{"formula": "rhombohedral ordered Zr0.5Ti0.5N", "sg": "R-3m, rhombohedral", "case": "(0001)-plane biaxial strain: +2%", "xc": "DFT (LDA)", "strain component in the direction normal to (0001) [%]": -1.648}
{"formula": "ζ-dimanganese nitride", "case": "uniaxial strain ε = +2.4% along [001]", "xc": "DFT-PBEsol", "magnetization M [Bohr magnetons per atom]": 1.4}
{"formula": "rhombohedral InAlO3", "sg": "R3c, rhombohedral", "case": "(0001)-plane biaxial strain: +2%", "xc": "DFT-PBEsol", "average volume per atom [Å³ per atom]": 10}
{"formula": "tetragonal niobium phosphide (NbP)", "sg": "I41md, tetragonal", "case": "(100)-plane biaxial strain: -1.5%", "experimental value": "unstrained NbP (non-centrosymmetric body-centred tetragonal (NbAs type), I41md): highest zone-centre phonon 389.2 cm⁻¹ (single crystal, 300 K, polarized micro-Raman)", "xc": "PET-MAD-S 1.6+D3(BJ) (machine-learned potential)", "remark": "without LO-TO splitting", "highest Γ-point phonon frequency [cm⁻¹]": 384}